DFT results

Calculations on a neutral N vacancy (site 3 of 4) in α-Si3N4 (P31c) (28-atom cell, N-rich) with PBE yield a formation energy of 5.17 eV. With PBEsol, we obtain for a (10-10) film of CV2 (about 10 Å thick, with Ta for the outermost V) a net magnetic moment μ of 0.02 μ_B/atom. With HSE06, we obtain for Si incorporated on the N sublattice (site 3 of 5) in Y2Sc2InN5 (#160) (1 out of 15) a calculated E_LUMO − E_HOMO of 0.000 eV, a total spin magnetic moment of the cell of 1 μ_B and a largest local magnetic moment (spin contribution) of 0.223 μ_B. Calculations on a substitutional O dopant in 3R graphite (carbon) (1 out of 32) with rev-vdW-DF2 yield an a of 2.465 Å, a lattice parameter c of 9.895 Å, an average distance from the impurity site to the 3 nearest atoms of 1.490 Å and a change in cell volume per atom of -0.887 %. With HSE06, we obtain for the (001) surface plane of ordered Hf0.5Ti0.5O2 (#13) (10.2 Å slab) a calculated direct band gap of 3.666 eV. Calculations on Ga substituting for Ge in GeSSe (Cc) (12.5% Ga) with PBE (remark: doubtful: the moment doesn't fit the electron count, so bands are partly filled on this k-mesh) yield a total spin magnetic moment of the cell of 0.894 μ_B and a largest local magnetic moment (spin contribution) of 0.081 μ_B. With PBE, we obtain for the (10-11) surface of In (R-3m) (11.5 Å film) an E_vac − E_F of 3.74 eV. In the lab, In (phase not stated) shows a work function of 4.12 eV (polycrystal or average over low-index faces). Calculations on Mg3H2Cl4 (I4/mmm) with PBEsol yield a c13 of 5.58 GPa, a c33 of 68.05 GPa, a c44 of 8.73 GPa, a ν_VRH of 0.262, a polycrystalline longitudinal elastic wave velocity v_l of 5.014 km/s and a v_t (polycrystal) of 2.846 km/s. With PBEsol, we obtain for the (100) surface of BaMg2Pb2 (P4/nmm) (9.9 Å film) a γ_surf of 0.64 J/m². Calculations on ordered Zn0.25Cd0.75O (#221) with optB88-vdW yield a G_VRH of 60.22 GPa, a VRH-averaged elastic modulus E of 159.9 GPa, a ν_VRH of 0.328, a polycrystalline longitudinal elastic wave velocity v_l of 5.528 km/s, a v_t (polycrystal) of 2.796 km/s and a θ_D from the mean sound velocity of 401.3 K. Calculations on In2AlAs2Sb (#44) with SevenNet-0 (machine-learned potential) yield a θ_D from the mean sound velocity of 202.8 K. With PET-OMAD-S (machine-learned potential), we obtain for the (010) surface plane of β-tungsten diphosphide (16.7 Å slab) a γ_surf of 1.45 J/m². With LDA, we obtain for CaCu5-type LaNi5 (P6/mmm) (remark: doubtful: it includes the strain energy of another functional's geometry) a formation energy from the elements of -0.26 eV per atom. Experiment gives it a formation enthalpy of -158.9 kJ/mol (298 K). With PBE, we obtain for the (0001) surface plane of akimotoite (magnesium metasilicate) (#148) (4.6 Å slab) a VBM depth below vacuum of 4.49 eV. Calculations on the (100) surface plane of Sc2GaN3 (#36) (5.4 Å slab) with r²SCAN yield a mean nearest-neighbour distance of 2.003 Å, a slab thickness between the outermost nuclei of 3.415 Å and a shortest interatomic distance of 1.975 Å. Calculations on PtCoOSe (R3m) with SevenNet-l3i5 (machine-learned potential) (remark: without LO-TO splitting) yield an ω_max(Γ) of 613 cm^-1. Calculations on a neutral missing Se atom in chalcopyrite CGSe (32 atoms per supercell) with PBEsol+D3 yield a calculated largest energy gap near the Fermi level of 0.492 eV and a calculated E_LUMO − E_HOMO of 0.492 eV. Experiment gives undoped CuGaSe2 (chalcopyrite, I-42d) a band gap of 1.68 eV. Calculations on a two-dimensional crystal of Hf2ZrSe6 (#162) (2-layer) with HSE06@PBE yield a conduction band minimum below the vacuum level of 4.74 eV. Calculations on the (11-20) surface plane of ordered CdSe0.5Te0.5 (#160) (6.7 Å slab) with HSE06@PBE yield a conduction band minimum below the vacuum level of 3.73 eV. With PBE0@PBE, we obtain for the (100) surface plane of β-gallium sesquioxide (12.1 Å slab) a conduction band minimum below the vacuum level of 4.37 eV. In experiments on the (100) surface of Ga2O3 (C2/m), the electron affinity is 4 eV (single crystal, (100) face, photoemission spectroscopy). With LDA, we obtain for V substituting for W in a sheet of WS2 (14.3% V) (remark: doubtful) a total spin magnetic moment of the cell of 0.333 μ_B and a largest local magnetic moment (spin contribution) of 0.121 μ_B. With r²SCAN, we obtain for a neutral missing Nb atom in Nb3S4 (#176) (S-rich environment, 28 atoms per supercell) a formation energy of -0.71 eV. With optB88-vdW, we obtain for Al substituting for Si (next to 6 Li, 1 Si and 3 Zn) in Li2ZnSi3 (Cm) (1 in 12) a DOS within ~0.4 eV of E_F of 0.191 states/eV per atom. Calculations on a neutral missing Se atom (site 2 of 3) in ordered WS0.5Se1.5 (#156) (24-atom host supercell, chemical potentials taken from the elemental phases) with PET-OMat-S+D3(BJ) (machine-learned potential) yield a formation energy of 3.26 eV.